{"compound": "Sr3As4", "space_group": "Fdd2", "system": "(010) surface, 13.3 Å film", "method": "HSE06@PBE", "computed min. direct gap [eV]": 1.291}
{"compound": "Ge2SiC", "space_group": "P3m1", "system": "neutral Ge-on-C antisite, 36-atom cell, from the pure elements", "method": "GGA-PBE", "energy of formation [eV]": -1.60}
{"compound": "vacancy-ordered double perovskite Rb2TiCl6", "space_group": "Fm-3m", "system": "(111) surface, 17.7 Å film", "method": "GGA-PBEsol", "E_vac − E_CBM [eV]": 4.52}
{"compound": "PdTeSe", "space_group": "P3m1", "method": "BLYP", "remark": "doubtful: it includes the strain energy of another functional's geometry", "E_f [eV/atom]": -0.16}
{"compound": "titanium disulfide (TiS2)", "system": "2D form", "method": "r2SCAN meta-GGA", "valence band maximum below the vacuum level [eV]": 5.86}
{"compound": "SnSiO4", "space_group": "Pmn21", "system": "(100)-oriented surface, 7.5 Å thick film", "method": "GGA-PBEsol", "remark": "doubtful: the cell's symmetry or starting geometry may have kept it from a lower structure", "valence band maximum below the vacuum level [eV]": 6.30}
{"compound": "Zr3TiS5Se3", "space_group": "P3m1", "system": "Cl_{S} (site 5 of 5), dopant: Cl, 6.67%", "method": "DFT-LDA", "remark": "doubtful", "total magnetic moment per cell [μ_B]": 0.000, "largest local spin magnetic moment μ_spin [μ_B]": 0.000}
{"compound": "Ge3Si2C", "space_group": "P3m1", "system": "(11-20)-oriented surface, 5.6 Å thick film", "method": "PBE+D3(BJ)", "E_vac − EF [eV]": 4.50}
{"compound": "Ti8C5", "space_group": "R-3m", "system": "O_{C} (site 2 of 3), substitution level 1/10", "method": "vdW-DF2", "electronic density of states near the Fermi level (within about 0.4 eV) [states/eV per atom]": 0.501}
{"compound": "silver tetrachloroaluminate (AgAlCl4)", "space_group": "C2/m", "method": "PET-OMat-S+D3(BJ) (machine-learned potential)", "remark": "without LO-TO splitting", "ω_max(Γ) [cm-1]": 403}
{"compound": "CdCl2-type CoCl2", "space_group": "R-3m", "system": "sheet, 3 layers", "method": "DFT-LDA", "magnetic moment per atom [μB per atom]": 1.00}
{"compound": "CdZnSe2", "space_group": "P3m1", "system": "(11-20)-oriented surface, 4.1 Å thick film", "method": "PET-MAD-S 1.6 (machine-learned potential)", "surface energy per unit area [J/m²]": 0.29}
{"compound": "Ti5C2N3", "space_group": "C2/m", "system": "(100) surface, 13.4 Å film", "method": "GGA-PBEsol", "remark": "doubtful: the k-mesh, or the interpolation on it, may be too coarse", "electronic density of states near the Fermi level (within about 0.2 eV) [states/eV per atom]": 0.311}
{"compound": "AgAl3", "space_group": "P2/c", "system": "(001)-oriented surface, 12.1 Å thick film", "method": "EAM (force field)", "surface energy per unit area [J/m²]": 0.95}
{"compound": "KMgP", "space_group": "Cmme", "system": "neutral Cu_{i}, -4.5% biaxial strain in the (110) plane of the ordered structure, 24-atom supercell", "method": "r2SCAN meta-GGA", "remark": "doubtful", "total magnetic moment per cell [μ_B]": 1}
{"compound": "NaCu4S2O2", "space_group": "P3m1", "method": "GGA-PBE", "crystal density [g/cm^3]": 4.765, "avg. NN distance rNN [Å]": 2.099, "a-axis length [Å]": 3.643, "c-axis lattice parameter [Å]": 11.32, "mean interatomic distance between sulfur and its 4 nearest neighbouring atoms [Å]": 2.157, "mean interatomic distance between oxygen and its 4 nearest neighbouring atoms [Å]": 2.127}
{"compound": "nickel oxide (NiO)", "space_group": "Fm-3m", "method": "GGA-PBE", "mean atomic volume [A^3/atom]": 9.3, "experimental value": "volume = 9.12 Å³/atom (diffraction)"}
{"compound": "diniobium carbide (Nb2C)", "system": "film, in (100) orientation,, ~11 Å thick", "method": "DFT-LDA", "E_vac − EF [eV]": 3.61}
{"compound": "α-GeSe", "space_group": "Pnma", "system": "sheet, 1 layer", "method": "HSE06@PBE", "E_vac − E_CBM [eV]": 3.15, "experimental value": "GeSe (Pnma): electron affinity = 4.27 eV (ionisation energy less the band gap)"}
{"compound": "Hf4S4TeSe3", "system": "2D form", "method": "RPBE", "remark": "doubtful: it includes the strain energy of another functional's geometry", "mixing energy relative to isostructural HfSSe and HfSTe sheets [meV/atom]": 0.142}
{"compound": "ScAlN2", "space_group": "R3m", "system": "C substituting for N (next to 3 Al and 1 Sc), 1 in 14", "method": "r2SCAN meta-GGA", "total magnetic moment per cell [μ_B]": 1, "largest local spin magnetic moment μ_spin [μ_B]": 0.377}
{"compound": "FeCo3", "space_group": "P-6m2", "system": "Ga_{Fe}, substitution level 1/9", "method": "GGA-PBEsol", "a-axis length [Å]": 2.463, "c-axis lattice parameter [Å]": 8.049, "doped-site bond distance d_avg, averaged over the 12 nearest neighbours [Å]": 2.493, "volumetric strain based on volume per atom [%]": 0.579}
{"compound": "tellurium-I", "system": "(0001)-oriented surface, 9.9 Å thick film", "method": "DFT-LDA", "surface energy per unit area [J/m²]": 0.55}
{"compound": "Ge3ZnO4", "space_group": "Cmmm", "method": "RPBE", "computed bandgap [eV]": 0.00}
{"compound": "BiTe", "space_group": "P-3m1", "system": "neutral Bi vacancy (site 1 of 3), 36-atom cell", "method": "PBE+D3(BJ)", "remark": "doubtful: the moment doesn't fit the electron count, so bands are partly filled on this k-mesh", "total magnetic moment per cell [μ_B]": 1.429, "largest local spin magnetic moment μ_spin [μ_B]": 0.150}
{"compound": "Hf2ZrCN2", "space_group": "P3m1", "system": "S substituting for C, 1 in 4", "method": "GGA-PBEsol", "ΔE_sub [eV]": 0.48}
{"compound": "2H-molybdenum disulfide", "space_group": "P63/mmc", "system": "neutral v_{Mo}, +1% biaxial (0001) strain, 24-atom supercell, Mo-rich conditions", "method": "PBE+D3(BJ)", "energy of formation [eV]": 6.92}
{"compound": "Bi2O2S", "space_group": "I4/mmm", "system": "(101) surface, 7.3 Å film", "method": "r2SCAN+D3(BJ)", "valence band maximum below the vacuum level [eV]": 5.05}
{"compound": "4H-silver", "system": "Pt_{Ag} (site 1 of 2), dopant: Pt, 6.25%", "method": "GGA-PBE", "remark": "doubtful", "electronic density of states near the Fermi level (within about 0.4 eV) [states/eV per atom]": 0.315}
{"compound": "WC", "space_group": "P63/mmc", "system": "(10-10) surface, 5.1 Å film", "method": "GGA-PBEsol", "remark": "doubtful: it includes the strain energy of another functional's geometry", "surface energy per unit area [J/m²]": 3.04, "experimental value": "WC (P-6m2): mean surface energy = 2.8 J/m²"}
{"compound": "BaAlSi", "space_group": "P-6m2", "system": "Ca substituting for Ba, 1 in 8", "method": "r2SCAN meta-GGA", "a-axis length [Å]": 4.290, "c-axis lattice parameter [Å]": 5.125, "doped-site bond distance d_avg, averaged over the 12 nearest neighbours [Å]": 3.507, "volumetric strain based on volume per atom [%]": -2.260}
{"compound": "InVC2", "space_group": "P63mc", "system": "(10-10)-oriented surface, 8.9 Å thick film", "method": "optB88-vdW", "remark": "doubtful: it includes the strain energy of another functional's geometry", "surface energy per unit area [J/m²]": 1.70}